Relaxed structures from a DFT study of C on Y's site in YF3 (Pnma)

They can include metastable forms and reference structures, such as a clean host or a free molecule. Learned potentials proposed many of the starting structures, and made any amorphous part.

A periodic cell (CF144Y47, atomic moments summing to 0.7 μB), relaxed in r2SCAN:
192
Lattice="0 -13.7217 0 12.7464 -6.8609 0 0 -6.8609 13.1298" pbc="T T T"
Y 7.159 -12.008 0.295
F 3.303 -8.582 0.323
Y 0.84 -5.158 0.281
Y 7.225 -5.144 0.287
F 3.355 -15.487 0.376
F 9.629 -15.389 0.357
F 9.656 -8.606 0.353
F 11.564 -17.477 0.485
F 5.234 -13.26 0.536
F 11.682 -13.284 0.512
F 5.22 -10.756 0.521
F 11.687 -10.736 0.526
F 11.54 -6.499 0.503
F 5.313 -6.437 0.512
F 5.315 -3.866 0.513
F 8.54 -17.577 1.641
F 2.147 -6.44 1.65
F 8.541 -6.424 1.64
F 2.317 -13.326 1.698
F 8.492 -13.285 1.664
F 2.307 -10.673 1.707
F 8.492 -10.724 1.658
F 2.136 -3.878 1.668
F 6.532 -15.44 1.795
F 0.165 -8.587 1.791
F 6.533 -8.579 1.788
F 0.136 -1.746 1.85
Y 10.512 -18.87 1.868
Y 10.381 -11.994 1.903
Y 4.029 -5.143 1.904
Y 4.016 -12.014 2.084
Y 2.362 -15.391 2.428
Y 8.745 -8.566 2.439
Y 8.734 -15.441 2.465
Y 2.385 -8.603 2.467
F 6.269 -12.002 2.581
F 12.607 -12.014 2.559
F 6.255 -5.145 2.554
F 4.249 -16.728 2.719
F 10.616 -16.681 2.739
F 10.624 -14.147 2.692
F 10.608 -9.869 2.717
F 4.263 -7.29 2.707
F 12.479 -18.855 2.788
F 4.335 -14.188 2.769
F 4.336 -9.826 2.763
F 10.609 -7.319 2.763
F 1.077 -7.29 3.846
F 7.471 -7.294 3.842
F 7.465 -16.718 3.851
F 1.082 -14.155 3.882
F 7.446 -14.157 3.866
F 7.457 -9.852 3.862
F 1.08 -9.849 3.878
F 1.092 -2.998 3.869
F 9.462 -18.864 4.004
F 9.431 -12.008 4.001
F 3.079 -5.154 4
Y 5.561 -15.451 4.119
Y 11.933 -15.444 4.099
F 3.08 -12.01 4.113
Y 5.576 -8.567 4.115
Y 11.936 -8.571 4.101
Y 7.279 -18.869 4.614
Y 0.853 -5.143 4.608
Y 0.821 -12.006 4.66
Y 7.228 -12.003 4.655
F 3.355 -15.44 4.777
F 9.733 -15.405 4.796
F 3.353 -8.565 4.768
F 9.741 -8.606 4.814
F 5.37 -17.595 4.884
F 5.348 -13.283 4.921
F 11.704 -13.291 4.891
F 5.349 -10.727 4.921
F 11.708 -10.723 4.896
F 5.373 -6.424 4.88
F 11.705 -20.184 4.981
F 11.703 -17.551 4.98
F 8.533 -20.157 6.048
F 8.532 -17.582 6.048
F 2.138 -17.609 6.058
F 2.123 -13.291 6.093
F 8.528 -13.286 6.057
F 2.132 -10.725 6.076
F 8.528 -10.73 6.064
F 2.136 -6.408 6.053
Y 4.067 -18.868 6.227
F 0.147 -15.443 6.203
F 6.544 -15.442 6.196
F 0.148 -8.567 6.182
F 6.543 -8.573 6.193
Y 10.418 -18.873 6.303
Y 4.029 -12.009 6.313
Y 10.404 -12.007 6.259
Y 2.355 -15.433 6.803
Y 8.764 -15.431 6.849
Y 2.356 -8.585 6.818
F 6.259 -18.87 6.944
F 12.599 -12.008 6.911
Y 8.761 -8.584 6.852
F 12.609 -18.88 6.994
F 6.247 -12.008 6.955
F 10.63 -21.035 7.148
F 4.258 -16.719 7.064
F 10.624 -16.709 7.134
F 4.255 -14.157 7.087
F 4.252 -9.861 7.087
F 4.258 -7.289 7.057
F 10.655 -14.106 7.162
F 10.659 -9.909 7.171
F 7.461 -21.023 8.236
F 1.069 -16.713 8.202
F 7.469 -16.716 8.23
F 7.447 -14.147 8.22
F 1.059 -9.859 8.234
F 7.439 -9.863 8.226
F 1.058 -7.304 8.187
F 3.14 -18.853 8.338
F 1.077 -14.186 8.289
F 9.452 -18.871 8.383
Y 5.573 -15.431 8.447
F 3.062 -12.02 8.392
F 9.472 -12.01 8.413
Y 11.928 -22.312 8.535
Y 11.925 -15.441 8.516
Y 5.547 -8.579 8.452
Y 0.923 -5.152 8.835
Y 7.26 -18.866 8.998
Y 0.847 -12.006 9.032
Y 7.197 -12.008 9.011
F 3.366 -15.445 9.129
F 3.347 -8.546 9.127
F 9.713 -22.323 9.16
F 5.349 -20.152 9.239
F 5.353 -17.58 9.239
F 9.715 -15.42 9.16
F 11.718 -20.181 9.324
F 11.705 -17.604 9.298
F 5.327 -13.289 9.27
F 5.326 -10.721 9.268
F 11.842 -24.503 9.442
F 11.853 -13.235 9.449
F 2.12 -20.119 10.329
F 8.512 -20.142 10.419
F 2.113 -17.568 10.362
F 8.517 -17.588 10.423
F 2.146 -13.283 10.447
F 8.469 -13.299 10.401
F 2.154 -10.728 10.407
F 8.466 -10.72 10.396
F 6.487 -22.268 10.543
Y 4.054 -18.875 10.511
F 6.51 -15.464 10.545
F 0.152 -8.621 10.525
F 0.177 -15.536 10.647
Y 10.306 -12.014 10.644
Y 10.413 -18.862 10.704
Y 4.048 -11.981 10.681
Y 2.401 -15.385 11.145
Y 8.685 -22.286 11.205
Y 8.728 -15.453 11.241
Y 2.322 -8.576 11.223
F 6.197 -18.867 11.305
F 12.627 -18.915 11.338
F 6.234 -12.002 11.324
F 10.574 -23.58 11.431
F 4.274 -14.176 11.434
F 10.596 -14.141 11.424
F 4.257 -9.822 11.444
F 10.6 -21.025 11.47
F 4.175 -20.912 11.501
F 4.187 -16.801 11.471
F 10.629 -16.716 11.471
F 0.268 -18.807 11.776
F 7.402 -23.563 12.588
F 7.376 -20.985 12.595
F 2.311 -18.838 12.606
F 7.378 -16.751 12.603
F 1.045 -14.305 12.634
F 7.407 -14.171 12.598
F 1.053 -9.933 12.591
F 1.07 -7.437 12.59
F 9.39 -18.87 12.748
C 1.071 -18.382 12.748
F 1.12 -17.014 12.683
F 3.05 -12.025 12.731
F 9.351 -11.997 12.653
Y 5.516 -22.281 12.873
Y 11.805 -22.287 12.92
Y 5.527 -15.457 12.871
Y 11.935 -15.384 12.897

A periodic cell (CF144Y47, charge -5), relaxed in r2SCAN:
192
Lattice="0 -13.7217 0 12.7464 -6.8609 0 0 -6.8609 13.1298" pbc="T T T"
F 11.411 -13.028 0.157
F 9.61 -15.421 0.302
Y 7.158 -12.003 0.286
F 9.645 -8.606 0.336
Y 7.232 -5.163 0.254
F 11.416 -17.584 0.434
F 3.392 -15.501 0.397
F 3.371 -8.585 0.35
Y 0.789 -5.224 0.354
F 5.361 -13.34 0.546
F 5.362 -10.679 0.54
F 11.661 -10.64 0.531
F 11.483 -6.568 0.522
F 5.328 -6.418 0.517
F 5.337 -3.874 0.527
F 8.507 -17.613 1.595
F 8.475 -13.265 1.607
F 8.505 -10.72 1.649
F 2.327 -6.398 1.619
F 8.54 -6.435 1.626
F 2.204 -13.387 1.736
F 2.151 -3.877 1.698
F 6.532 -15.477 1.768
Y 3.875 -11.993 1.807
F 2.166 -10.713 1.818
F 6.564 -8.547 1.756
F 0.038 -6.946 1.845
Y 10.524 -18.871 1.861
Y 10.402 -11.993 1.883
C 0.054 -8.606 1.873
Y 4.061 -5.137 1.939
F 0.128 -1.757 1.88
Y 8.741 -15.462 2.407
Y 2.358 -15.401 2.444
Y 2.274 -8.618 2.436
Y 8.742 -8.556 2.428
F 6.224 -12.001 2.562
F 6.274 -5.152 2.571
F 4.263 -16.721 2.731
F 4.307 -14.171 2.739
F 12.549 -11.67 2.651
F 4.337 -9.875 2.744
F 10.571 -9.848 2.733
F 12.47 -18.855 2.812
F 10.452 -14.079 2.753
F 10.6 -7.319 2.777
F 4.336 -7.25 2.757
F 10.456 -16.791 2.85
F 7.431 -16.738 3.812
F 7.426 -14.154 3.792
F 7.441 -9.848 3.816
F 7.443 -7.292 3.829
F 1.076 -14.168 3.905
F 1.129 -2.959 3.931
F 9.428 -18.927 4.026
Y 11.947 -15.434 4.013
F 9.419 -11.962 3.986
F 1.208 -7.238 4.026
F 3.095 -5.129 4.042
Y 5.558 -15.434 4.085
F 3.109 -12.02 4.084
F 1.174 -9.845 4.099
Y 5.536 -8.583 4.082
Y 11.932 -8.574 4.092
Y 7.243 -18.876 4.628
Y 0.864 -11.987 4.645
Y 7.211 -12.004 4.584
Y 0.858 -5.133 4.669
F 3.385 -15.432 4.803
F 9.616 -15.414 4.764
F 11.702 -13.239 4.842
F 9.702 -8.58 4.787
F 5.354 -17.59 4.905
F 5.373 -13.303 4.933
F 11.706 -10.684 4.933
F 3.451 -8.579 4.894
F 5.372 -6.421 4.941
F 11.721 -20.191 4.974
F 11.712 -17.568 4.975
F 5.379 -10.726 4.95
F 8.485 -20.164 6.043
F 8.496 -17.589 6.02
F 8.48 -13.276 6
F 8.479 -10.726 6.015
F 2.166 -17.578 6.06
F 2.151 -13.312 6.064
F 2.173 -6.394 6.125
F 6.528 -15.453 6.151
F 0.14 -15.449 6.201
F 2.162 -10.764 6.159
F 6.524 -8.572 6.166
Y 4.05 -18.874 6.313
Y 10.407 -18.872 6.264
Y 4.038 -12.013 6.283
Y 10.396 -12.009 6.256
F 0.155 -8.546 6.274
Y 8.729 -15.436 6.798
Y 8.714 -8.584 6.826
Y 2.361 -15.439 6.85
F 12.616 -12.023 6.915
Y 2.354 -8.577 6.85
F 6.249 -18.861 6.972
F 12.604 -18.865 6.979
F 10.596 -14.164 7.009
F 6.224 -12.02 6.982
F 10.586 -9.858 7.041
F 10.596 -21.017 7.084
F 4.274 -16.724 7.085
F 10.587 -16.73 7.088
F 4.273 -14.161 7.088
F 4.271 -9.874 7.123
F 4.275 -7.29 7.123
F 7.411 -21.022 8.216
F 1.054 -16.736 8.199
F 7.425 -16.724 8.199
F 7.409 -14.161 8.178
F 1.053 -14.14 8.193
F 7.4 -9.871 8.193
F 9.388 -18.884 8.305
F 9.375 -12.018 8.294
F 1.06 -9.868 8.257
F 1.075 -7.295 8.271
F 3.066 -18.878 8.351
Y 11.912 -15.447 8.445
F 3.078 -12.027 8.372
Y 11.907 -22.301 8.453
Y 5.541 -15.452 8.486
Y 5.532 -8.581 8.494
Y 7.226 -18.871 9.033
Y 0.838 -12.008 9.037
Y 7.21 -12.022 9.017
F 11.635 -24.447 9.137
F 9.656 -22.314 9.061
Y 0.828 -18.879 9.067
F 3.332 -15.434 9.093
F 9.69 -15.435 9.091
F 11.615 -13.32 9.132
F 3.336 -8.587 9.133
F 11.683 -20.135 9.24
F 5.339 -20.157 9.299
F 5.338 -17.594 9.269
F 11.663 -17.593 9.26
F 5.328 -13.309 9.281
F 5.328 -10.738 9.292
F 2.208 -17.579 10.335
F 8.509 -13.329 10.345
F 8.481 -10.736 10.35
F 2.182 -20.178 10.408
F 8.517 -20.154 10.379
F 8.553 -17.579 10.36
F 0.207 -15.408 10.391
F 2.167 -13.3 10.367
F 2.168 -10.719 10.384
F 6.531 -22.314 10.523
F 6.555 -15.438 10.505
F 0.151 -8.596 10.509
Y 4.013 -18.874 10.711
Y 10.446 -18.902 10.743
Y 4.013 -12.017 10.677
Y 10.442 -12.021 10.659
F 12.573 -25.772 11.037
Y 8.751 -22.318 11.195
F 12.675 -18.838 11.247
Y 2.332 -15.465 11.236
Y 8.757 -15.455 11.205
F 10.582 -23.606 11.334
F 10.604 -21.079 11.332
F 6.257 -18.862 11.313
F 6.235 -12.026 11.313
Y 2.336 -8.585 11.258
F 4.301 -16.681 11.41
F 10.625 -14.196 11.38
F 4.274 -21.064 11.453
F 10.641 -16.727 11.454
F 4.265 -14.141 11.459
F 4.268 -9.879 11.459
F 1.065 -16.664 12.433
F 7.414 -21.018 12.548
F 1.037 -14.071 12.516
F 7.409 -23.603 12.551
F 7.412 -16.719 12.553
F 7.416 -14.161 12.557
F 9.3 -12.059 12.591
F 1.064 -9.959 12.604
F 1.103 -7.474 12.624
F 3.36 -18.853 12.747
F 9.26 -18.788 12.655
F 3.028 -11.98 12.707
Y 5.554 -22.307 12.842
Y 11.967 -22.424 12.901
Y 5.532 -15.434 12.853
Y 11.965 -15.372 12.864

A periodic cell (CF144Y47, charge -4, atomic moments summing to 0.7 μB), relaxed in r2SCAN:
192
Lattice="0 -13.7217 0 12.7464 -6.8609 0 0 -6.8609 13.1298" pbc="T T T"
F 9.615 -15.392 0.348
Y 7.198 -12.004 0.273
Y 0.805 -5.133 0.284
Y 7.217 -5.143 0.277
F 3.385 -15.523 0.388
F 9.666 -8.589 0.367
F 3.541 -8.404 0.412
F 11.387 -17.433 0.527
F 11.66 -13.257 0.534
F 11.67 -10.699 0.533
F 11.48 -6.515 0.512
F 5.357 -6.417 0.519
F 5.32 -3.883 0.531
F 5.429 -13.365 0.582
F 5.428 -10.677 0.569
F 8.505 -17.592 1.642
F 8.476 -13.271 1.649
F 2.073 -6.429 1.642
F 2.263 -13.445 1.713
F 8.492 -10.714 1.659
F 8.514 -6.423 1.651
F 2.126 -3.884 1.675
Y 10.481 -18.858 1.847
F 6.54 -15.504 1.788
F 6.545 -8.529 1.775
Y 3.947 -12.059 1.855
Y 10.38 -11.991 1.907
Y 3.995 -5.206 1.914
F 0.122 -1.762 1.862
F 12.618 -15.284 1.992
Y 2.132 -8.773 2.136
F 2.112 -10.969 2.259
Y 8.726 -15.45 2.43
Y 2.374 -15.438 2.451
Y 8.725 -8.556 2.452
F 6.219 -12.013 2.595
F 12.572 -11.977 2.587
F 6.223 -5.157 2.587
F 4.249 -16.77 2.736
F 4.343 -14.213 2.739
F 10.59 -9.861 2.729
F 4.233 -9.845 2.674
F 4.186 -7.281 2.735
F 12.411 -18.859 2.778
F 10.537 -16.698 2.827
F 10.509 -14.095 2.773
F 10.589 -7.314 2.774
F 7.441 -16.739 3.849
F 7.434 -14.172 3.826
F 7.41 -9.844 3.827
F 7.419 -7.292 3.848
F 1.079 -14.179 3.877
F 1.042 -7.247 3.874
F 1.068 -3.006 3.876
F 9.428 -18.885 4.014
F 9.4 -11.973 3.991
F 1.008 -9.727 3.969
Y 5.467 -8.577 4.049
F 3.05 -5.133 4.012
Y 5.552 -15.462 4.106
Y 11.876 -15.399 4.149
F 3.2 -12.146 4.147
Y 11.924 -8.561 4.099
Y 0.925 -11.96 4.5
Y 7.224 -18.881 4.636
Y 7.195 -12.002 4.621
Y 0.839 -5.159 4.649
F 3.353 -15.445 4.788
F 9.661 -15.42 4.812
F 9.689 -8.577 4.774
F 5.341 -17.596 4.921
F 11.658 -13.254 4.904
F 5.336 -10.725 4.921
F 11.687 -10.712 4.899
F 3.435 -8.593 4.923
F 5.325 -6.421 4.915
F 11.757 -20.165 4.963
F 11.725 -17.558 4.979
F 5.39 -13.33 4.961
F 8.493 -20.15 6.042
F 2.138 -17.581 6.046
F 8.495 -17.592 6.046
F 8.482 -13.279 6.026
F 2.136 -10.728 6.042
F 8.476 -10.714 6.022
F 2.096 -13.296 6.078
F 2.14 -6.426 6.058
F 0.131 -15.459 6.198
F 6.516 -15.462 6.185
F 6.494 -8.566 6.167
F 0.116 -8.527 6.246
Y 4.018 -18.871 6.302
Y 10.425 -18.866 6.265
Y 4.023 -12.021 6.289
Y 10.384 -11.99 6.291
Y 2.341 -15.435 6.847
Y 8.71 -15.441 6.843
Y 2.356 -8.579 6.843
Y 8.691 -8.566 6.818
F 12.602 -12.006 6.927
F 6.226 -18.871 6.97
F 12.578 -18.859 7.016
F 10.581 -14.163 7.043
F 6.228 -11.997 6.972
F 10.575 -9.834 7.041
F 10.591 -21.009 7.083
F 4.254 -16.723 7.08
F 10.593 -16.721 7.101
F 4.243 -14.162 7.088
F 4.243 -9.882 7.135
F 4.245 -7.274 7.135
F 7.407 -21.006 8.221
F 1.044 -16.725 8.227
F 7.41 -16.726 8.229
F 1.04 -14.155 8.231
F 7.403 -14.157 8.21
F 1.055 -9.866 8.223
F 7.407 -9.853 8.207
F 1.063 -7.285 8.248
F 3.03 -18.852 8.348
F 9.402 -18.867 8.348
F 9.367 -11.997 8.314
F 3.043 -12.013 8.369
Y 11.893 -22.295 8.462
Y 5.517 -15.444 8.494
Y 11.91 -15.429 8.463
Y 5.524 -8.574 8.492
Y 7.199 -18.866 9.034
Y 0.83 -12.004 9.027
Y 7.205 -12.003 9.029
F 11.61 -24.428 9.148
F 9.672 -22.276 9.104
Y 0.811 -18.868 9.075
F 3.317 -15.446 9.087
F 9.682 -15.444 9.108
F 11.608 -13.306 9.146
F 3.329 -8.585 9.14
F 5.322 -20.148 9.305
F 11.673 -20.139 9.267
F 5.315 -17.584 9.286
F 11.678 -17.576 9.275
F 5.315 -13.285 9.26
F 5.323 -10.726 9.291
F 2.181 -20.164 10.406
F 8.509 -20.141 10.398
F 2.152 -17.578 10.417
F 8.524 -17.577 10.392
F 2.128 -13.267 10.406
F 8.513 -13.3 10.365
F 2.138 -10.719 10.408
F 8.503 -10.704 10.374
F 6.538 -22.307 10.534
F 0.132 -15.419 10.479
F 6.551 -15.432 10.53
F 0.151 -8.586 10.501
Y 4.003 -18.859 10.734
Y 10.401 -18.862 10.671
Y 4.012 -12.013 10.671
Y 10.431 -11.996 10.67
F 12.548 -25.748 11.042
Y 8.754 -22.29 11.218
Y 2.299 -15.456 11.249
Y 8.766 -15.431 11.211
F 6.262 -18.856 11.319
F 12.592 -18.853 11.306
F 6.242 -12.013 11.313
Y 2.339 -8.561 11.253
F 10.618 -23.541 11.379
F 10.624 -14.175 11.389
F 4.279 -14.127 11.425
F 4.281 -21.059 11.466
F 10.617 -20.987 11.453
F 4.274 -16.678 11.452
F 10.631 -16.717 11.465
F 4.26 -9.882 11.458
F 7.421 -23.592 12.574
F 7.436 -21.015 12.562
F 7.476 -16.722 12.564
F 1.027 -14.062 12.57
F 7.454 -14.14 12.57
F 9.324 -12.01 12.639
F 1.049 -9.923 12.59
F 1.085 -7.446 12.608
F 9.407 -18.855 12.735
F 3.493 -18.884 12.806
Y 5.587 -15.429 12.82
F 3.051 -12.013 12.751
Y 11.962 -22.354 12.885
Y 5.553 -22.319 12.854
Y 11.951 -15.339 12.88
F 1.157 -17.984 13.092
C 1.289 -16.613 13.09

A periodic cell (CF144Y47, charge +1), relaxed in r2SCAN:
192
Lattice="0 -13.7217 0 12.7464 -6.8609 0 0 -6.8609 13.1298" pbc="T T T"
Y 7.239 -11.997 0.257
F 3.285 -8.589 0.32
Y 0.848 -5.123 0.26
Y 7.207 -5.122 0.27
F 11.931 -17.724 0.426
F 3.299 -15.421 0.415
F 9.711 -15.409 0.382
F 9.651 -8.594 0.374
F 11.691 -13.234 0.513
F 5.406 -10.658 0.53
F 11.684 -10.71 0.534
F 5.317 -6.409 0.521
F 5.313 -3.849 0.533
F 5.392 -13.288 0.571
F 0.919 -12.195 0.585
F 11.434 -6.52 0.587
F 2.142 -6.429 1.644
F 8.505 -17.581 1.679
F 8.522 -13.286 1.669
F 8.499 -10.724 1.672
F 0.166 -8.628 1.667
F 8.478 -6.431 1.657
F 2.13 -3.9 1.688
F 6.468 -15.406 1.847
F 2.251 -10.636 1.794
F 6.533 -8.525 1.793
F 0.114 -1.762 1.846
Y 10.394 -11.969 1.936
Y 4.057 -11.865 1.859
Y 4.04 -5.154 1.923
Y 10.363 -18.955 2.002
Y 8.697 -8.583 2.45
Y 2.307 -15.537 2.459
Y 8.721 -15.432 2.469
Y 2.373 -8.566 2.48
F 10.658 -16.713 2.6
F 3.919 -14.018 2.589
F 6.239 -11.975 2.582
F 12.606 -11.986 2.574
F 6.235 -5.128 2.584
F 4.239 -16.69 2.7
F 10.639 -14.152 2.689
F 4.35 -9.774 2.708
F 10.597 -9.846 2.736
F 4.255 -7.266 2.719
F 12.387 -18.823 2.787
F 10.538 -7.314 2.829
F 1.089 -14.065 3.68
F 1.013 -7.279 3.807
F 7.421 -16.698 3.86
F 7.426 -14.137 3.856
F 1.013 -9.81 3.866
F 7.431 -9.841 3.868
F 7.448 -7.275 3.875
F 1.057 -2.986 3.902
F 9.41 -18.856 4.034
F 9.413 -11.989 4.006
F 3.022 -11.947 3.982
F 3.039 -5.122 3.996
Y 11.905 -22.278 4.125
Y 5.522 -15.408 4.079
Y 11.894 -15.44 4.112
Y 5.556 -8.541 4.135
Y 0.809 -11.964 4.64
Y 7.193 -11.991 4.646
Y 0.825 -5.151 4.636
Y 7.212 -18.845 4.668
F 3.32 -15.432 4.729
F 9.694 -15.44 4.732
F 3.318 -8.557 4.747
F 5.272 -13.279 4.822
F 9.728 -8.614 4.844
F 5.312 -17.553 4.891
F 11.671 -13.283 4.898
F 5.317 -10.702 4.907
F 11.689 -10.714 4.906
F 5.321 -6.397 4.897
F 11.715 -20.171 4.976
F 11.647 -17.541 4.962
F 2.102 -13.294 6.003
F 8.511 -13.282 6.037
F 2.11 -10.705 6.044
F 2.116 -6.411 6.034
F 8.512 -20.14 6.068
F 2.113 -17.591 6.067
F 8.511 -17.568 6.052
F 8.496 -10.722 6.072
F 0.154 -15.423 6.177
F 6.507 -15.416 6.154
F 0.129 -8.541 6.176
F 6.518 -8.548 6.202
Y 10.398 -18.859 6.333
Y 4.027 -18.846 6.273
Y 3.991 -11.989 6.251
Y 10.38 -11.991 6.268
Y 2.352 -15.413 6.806
Y 8.722 -15.422 6.83
Y 2.344 -8.571 6.824
F 6.228 -18.849 6.943
F 6.209 -12.017 6.913
F 12.585 -11.994 6.928
Y 8.725 -8.568 6.862
F 12.599 -18.851 6.974
F 10.615 -21.026 7.141
F 4.233 -16.699 7.075
F 10.601 -16.682 7.119
F 4.236 -14.136 7.054
F 10.622 -14.099 7.145
F 4.231 -9.843 7.079
F 4.233 -7.271 7.069
F 10.639 -9.889 7.17
F 1.063 -16.682 8.222
F 7.423 -16.697 8.214
F 7.418 -14.133 8.203
F 1.038 -9.835 8.219
F 7.411 -9.847 8.236
F 1.055 -7.28 8.201
F 7.426 -21.002 8.253
F 1.059 -14.158 8.254
F 3.027 -12.004 8.34
F 9.418 -18.853 8.39
F 3.09 -18.841 8.357
F 9.442 -11.991 8.403
Y 11.918 -22.293 8.516
Y 5.543 -15.425 8.458
Y 11.911 -15.411 8.503
Y 5.513 -8.541 8.48
Y 0.933 -18.847 8.867
Y 7.185 -18.846 9.036
Y 0.836 -11.982 9.014
Y 7.16 -11.991 8.986
F 3.337 -15.402 9.115
F 9.697 -15.395 9.143
F 3.305 -8.538 9.122
F 9.722 -22.32 9.188
F 11.704 -20.161 9.302
F 5.301 -20.131 9.291
F 5.309 -17.562 9.284
F 11.693 -17.574 9.274
F 5.301 -13.267 9.258
F 5.295 -10.697 9.263
F 11.816 -24.462 9.444
F 11.83 -13.21 9.431
F 2.068 -20.081 10.427
F 8.488 -20.13 10.425
F 8.488 -17.558 10.409
F 2.09 -17.541 10.44
F 2.133 -13.267 10.425
F 8.443 -13.262 10.39
F 2.128 -10.708 10.395
F 8.472 -10.698 10.407
F 6.509 -15.412 10.542
F 0.12 -8.592 10.542
F 6.494 -22.282 10.564
Y 10.378 -18.815 10.646
Y 10.281 -12.008 10.605
Y 4.016 -18.859 10.746
F 0.159 -15.496 10.69
Y 4.02 -11.957 10.665
Y 2.433 -15.369 11.146
Y 8.677 -22.285 11.207
Y 8.716 -15.42 11.216
Y 2.311 -8.549 11.229
F 6.234 -18.857 11.333
F 12.594 -18.908 11.332
F 6.221 -11.967 11.314
F 10.578 -20.98 11.44
F 4.252 -16.677 11.443
F 4.266 -14.112 11.449
F 10.582 -14.107 11.432
F 4.218 -21.013 11.473
F 10.61 -16.688 11.455
F 4.221 -9.837 11.48
F 10.641 -23.601 11.552
F 12.686 -25.638 11.795
F 7.418 -23.553 12.626
F 7.44 -21.017 12.613
F 7.443 -16.693 12.59
F 1.076 -14.231 12.617
F 7.424 -14.118 12.584
F 1.055 -9.924 12.593
F 1.05 -7.462 12.648
F 9.436 -18.855 12.741
F 1.04 -17.122 12.7
F 3.05 -12.001 12.742
F 9.405 -11.938 12.71
Y 11.837 -22.101 12.832
F 3.32 -18.864 12.844
Y 5.51 -22.272 12.872
Y 5.556 -15.405 12.853
Y 11.9 -15.391 12.888
C 0.318 -18.233 12.964

A periodic cell (CF72Y23, charge +1), relaxed in r2SCAN with forces of up to 0.49 eV/Å left:
96
Lattice="6.3732 -6.8609 4.3766 -6.3732 -6.8609 -4.3766 6.3732 0 -8.7532" pbc="T T T"
Y 2.357 -8.565 -10.701
F 1.068 -7.263 -9.322
F 3.057 -5.155 -9.029
Y 5.441 -1.72 -8.967
Y 5.438 -8.596 -8.947
Y 0.82 -5.156 -8.464
F 3.252 -8.537 -8.399
F 5.09 -10.631 -8.313
F -1.053 -6.494 -8.167
F 5.322 -6.423 -8.228
F 5.324 -3.891 -8.243
F 7.067 -12.029 -8.066
F 8.447 -6.447 -7.152
F 2.132 -10.755 -7.114
F 8.757 -10.682 -7.052
F 8.452 -3.873 -7.148
F 0.121 -8.572 -6.97
F 6.527 -8.645 -6.969
F 2.088 -6.432 -7.036
F 2.078 -3.881 -7.018
F 6.533 -1.671 -6.984
Y 4.096 -12.035 -6.946
Y 4.002 -5.156 -6.81
Y 2.319 -8.586 -6.332
Y 8.727 -8.612 -6.295
Y 2.318 -1.732 -6.322
F 6.221 -5.155 -6.204
F 4.236 -7.309 -6.077
F -0.211 -5.153 -6.149
F 4.237 -3.007 -6.087
F 4.196 -9.843 -6.024
F -2.194 -7.233 -5.963
F 4.195 -0.481 -6.027
F 6.002 -12.018 -5.912
F 1.038 -9.86 -4.963
F 7.422 -9.895 -4.906
F 1.024 -7.317 -4.855
F 7.414 -7.317 -4.932
F 9.338 -5.164 -4.883
F 7.424 -2.995 -4.941
F 3.119 -12.039 -4.782
F 1.013 -2.986 -4.818
Y 5.546 -8.596 -4.681
F 3.025 -5.152 -4.729
Y 5.558 -1.721 -4.7
Y -0.837 -8.59 -4.59
Y 0.918 -12.026 -4.324
Y 7.219 -5.154 -4.153
F -3.062 -8.649 -4.066
Y 0.797 -5.16 -4.117
F 9.624 -8.652 -4.031
F 3.346 -8.541 -3.979
F 3.355 -1.779 -3.981
F 11.506 -6.567 -3.934
F 5.304 -6.445 -3.884
F 5.311 -3.876 -3.898
F 5.308 -10.688 -3.788
F -1.097 -6.428 -3.805
F -1.112 -3.891 -3.817
F -0.92 -10.798 -3.73
F 2.104 -13.335 -2.751
F 2.111 -10.719 -2.808
F -3.956 -6.543 -2.811
F 2.128 -6.425 -2.687
F 8.494 -6.436 -2.734
F 2.126 -3.883 -2.676
Y 4.024 -12.026 -2.608
F 6.473 -8.606 -2.556
F 0.198 -8.7 -2.527
Y 4.03 -5.156 -2.52
F 0.206 -1.529 -2.422
Y -2.315 -5.168 -2.269
Y 2.396 -8.53 -1.985
Y 2.426 -1.781 -1.98
F 6.215 -5.163 -1.87
F -2.161 -9.869 -1.754
F -0.065 -5.147 -1.798
F -2.008 -2.957 -1.656
F 4.309 -3.038 -1.651
F 4.157 -9.936 -1.593
F -2.034 -7.344 -1.617
F 4.281 -7.283 -1.627
F 0.34 -12.029 -1.439
F 2.401 -11.993 -0.622
F 7.413 -7.329 -0.556
F 1.124 -10.224 -0.479
F 1.029 -7.467 -0.512
F 1.052 -2.819 -0.489
C 1.122 -11.589 -0.433
F 3.073 -5.153 -0.38
Y 5.514 -8.583 -0.201
F 3.294 -8.56 0.342
Y 0.813 -5.158 0.264
F 5.439 -6.387 0.641
Y 3.913 -5.155 1.852
F 4.196 -7.293 2.63
